Computed values

compound, symmetry, case, functional, remark, result, experiment
BaBr2F8, I-4, "fluorine-site oxygen (O(F)) (site 2 of 4), on 1 of 32 sublattice sites", DFT-LDA, -, net spin moment of the cell 1 μB; largest spin moment on one atom 0.452 μB, -
HfSi2, -, "(0001) thin film, ≈11 Å thick, Hf → V substitution at the outermost Hf sites", HSE, doubtful, work function 3.90 eV, -
Rh6IrSc, Fm-3m, -, HSE12, -, density of states within about 0.4 eV of the Fermi level 0.534 states/eV per atom, -
Co5Ta, Cmmm, "(100) surface plane, 5.3 Å thick", GGA-PBEsol, -, surface energy 3.16 J/m2, -
α-SrSiO3, C2/c, "S substituting for O (site 4 of 5), 1 in 18", HSE, -, calculated widest gap near the Fermi level 5.568 eV; calculated gap between filled and empty levels 5.568 eV, -
Ga3Pt2Mg4, -, "(100) thin film, approximately 14 Å thick, indexed in the unit cell of the ordered structure", HSE, -, density of states within about 0.2 eV of the Fermi level 0.191 states/eV per atom, -
In2Hf, -, "(001) thin film, ≈13 Å thick, In → Zn substitution at the outermost In sites", HSE, -, work function 3.95 eV, -
RhLaBN, P4/nmm, "(001) surface plane, 7.5 Å thick", r2SCAN+SOC, -, density of states within about 0.2 eV of the Fermi level 0.299 states/eV per atom, -
NbMoCr4, F-43m, "V substituting for Mo, 1 in 4", GGA-PBEsol, -, substitution energy -0.15 eV, -
Ta4Nb4CN3, P3m1, "neutral C interstitial, 48-atom cell", HSE12s, -, density of states within about 0.4 eV of the Fermi level 0.366 states/eV per atom, -
Ga3AuCa4, Pmm2, "gold-site silver (Ag(Au)), on 1 of 4 sublattice sites", GGA-PBEsol, -, density of states within about 0.4 eV of the Fermi level 0.655 states/eV per atom, -
InAg4Au, C2/m, -, GGA-PBEsol, -, lowest optical phonon at the zone centre (negative if imaginary) 67.71 cm⁻¹, -
ZnSrOTe, P21, "zinc-site cadmium (Cd(Zn)), on 1 of 8 sublattice sites", HSE, -, lattice constant a 4.274 Å; lattice constant b 6.452 Å; lattice constant c 7.338 Å; mean distance from the doped site to its 2 nearest neighbours 2.196 Å; change in volume per atom 1.388 %, -
Sn5Ge2Si5, P3m1, "silicon-site phosphorus (P(Si)) (site 5 of 5), on 1 of 15 sublattice sites", HSE, -, density of states within about 0.4 eV of the Fermi level 0.096 states/eV per atom, -
Co8W, I4/mmm, -, DFT-LDA, -, density of states within about 0.4 eV of the Fermi level 1.395 states/eV per atom; spin polarisation near the Fermi level -39.89 %; largest spin moment on one atom 1.215 μB, -
InAu2Ni, P4/mmm, "gold-site platinum (Pt(Au)), on 1 of 16 sublattice sites", r2SCAN+rVV10, -, substitution energy -0.62 eV, -
RhNdSi3, I4mm, "(100) surface plane, 4.2 Å thick", SevenNet-l3i5 (machine-learned potential), -, surface energy 1.12 J/m2, -
Ag2HgSnSe4, Pmn21, "Si substituting for Sn, 1 in 4", WC, doubtful: it includes the strain energy of another functional's geometry, substitution energy -0.16 eV, -
Ge4S6TeSe, -, 2D form, r²SCAN, doubtful, work function 5.40 eV, -
PbCa4Te5, I4/mmm, "(100) surface plane, 9.0 Å thick", r2SCAN+rVV10, -, ionization potential 4.71 eV, -
TiO2-II, Pbcn, -, HSE, -, calculated widest gap near the Fermi level 4.187 eV; calculated gap between filled and empty levels 4.187 eV, "TiO2 (Pbcn): band gap = 3.18 eV (powder, nanostructure, valence-loss EELS and UV-VIS diffuse reflectance)"
Hf2Ge, I4/mcm, "Sr substituting for Hf, 1 in 16", HSEsol, -, density of states within about 0.4 eV of the Fermi level 0.414 states/eV per atom, -
Mg2Al2S2Se3, -, "neutral Se vacancy (6-fold site) in a sheet, 36-atom cell", r²SCAN, -, height between the outermost atoms 12.23 Å; mean outward shift of the defect site's first shell of neighbours -0.054 Å; largest shift of a host atom 0.058 Å, -
RhNbSb, F-43m, "(110) surface plane, 8.7 Å thick", GGA-PBEsol, -, magnetic moment 0.00 μB/atom, -